| Crystal | Symmetry | Case | Functional | Remark | Result | experiment |
|---|---|---|---|---|---|---|
| Mg3Al2Si3O12 | Ia-3d | - | r2SCAN | - | volume 9.4 Å³ per atom | volume = 9.40 Å³/atom (298 K, diffraction) |
| Ag6SeSF2 | P1, triclinic | free holes | r²SCAN+SOC | The undoped crystal's own electrons and holes change the coefficient by 10 μV/K or more up to 10¹⁸ per cm³ at 600 K and up to 10¹⁹ at 900 K, and the second set's often at heavier doping and lower temperature too. Those values, of which some even have their sign reversed, hang on the gap, and on giving electrons and holes the same relaxation time. r2SCAN usually makes a gap too narrow. HSE06 gives these bands a gap of 1.28 eV | highest power factor over relaxation time (300 K) 11 ×10¹⁰ W/(m K² s); highest power factor over relaxation time (600 K) 21 ×10¹⁰ W/(m K² s); highest power factor over relaxation time (900 K) 28 ×10¹⁰ W/(m K² s) | - |